HfNb3Co8Ru4 (space group Pm-3m) was studied in rMS-RPBEl, where its net moment equals 0.8 μB per atom.
Co2Ag2CuRh (space group C2/m) was studied in r2SCAN, where its density of states within about 0.4 eV of the Fermi level equals 0.604 states/eV per atom, its spin polarisation near the Fermi level equals -50.59 % and its largest spin moment on one atom equals 2.139 μB.
RuCo2Ni2Si10 (space group R3m) (+1.2% uniaxial strain along [0001]) was studied in SevenNet-l3i5 (machine-learned potential), where its energy relative to the unstrained cell equals 0.541 meV/atom and its uniaxial stress, positive in tension equals 1.085 GPa.
Within GFN1-xTB (tight binding), Ge (space group P4_32_12) is found to have a bulk modulus of 59 GPa. In the lab, it shows a bulk modulus of 76 GPa (Ge-III, st12, pressure derivative fixed at 5, compression).
Within PBEsol+DMFT, TiCo2Al2 (space group R3m) (uniaxial strain ∥ [0001]: -2%) is found to have a largest lasting moment of a d shell in the paramagnet of 0.383 μB, a largest instantaneous moment of a d shell of 1.647 μB and a mass enhancement of the quasiparticles of 1.568.
Within LDA, MnFeHfGa2 (space group I-4m2) (using the MnFeHfSi2 cell parameters) is found to have a density of states within about 0.2 eV of the Fermi level of 0.643 states/eV per atom, a spin polarisation near the Fermi level of -19.54 %, a largest spin moment on one atom of 1.924 μB, a magnetocrystalline anisotropy (positive for an easy axis) of 0.232 meV/atom, a magnetocrystalline anisotropy per volume (positive for an easy axis) of 2.813 MJ/m³ and an orbital moment of the most magnetic element of 0.016 μB.
BiVO4 (space group Cmcm) was studied in optPBE-vdW, where its volume equals 16 Å³ per atom. Measurements on BiVO4 (Pbcn) find a volume of 13.51 Å³/atom (diffraction).
Within r2SCAN, TaMnC (space group P-62m) is found to have a volume of 10 Å³ per atom.
Within r²SCAN+D3(BJ), C10H10Br6IN2P (space group C2/m) is found to have a calculated smallest direct gap of 0.870 eV.
ordered GaP0.4As0.2Sb0.4 (space group Imm2) was studied in r²SCAN+D3(BJ), where its hole mass (harmonic mean over directions) equals 0.127 m_e.
Within rMS-RPBEl, Cu2Te3 (space group R-3m) (remark: doubtful: it includes the strain energy of another functional's geometry) is found to have an energy of formation of 0.0 eV per atom.
YHf2Al4 (space group I4/mmm) (+1.6% biaxial strain in (001), no Poisson relaxation) was studied in BEEF-vdW, where its energy relative to the unstrained cell equals 7.400 meV/atom and its mean in-plane stress, positive in tension equals 3.588 GPa.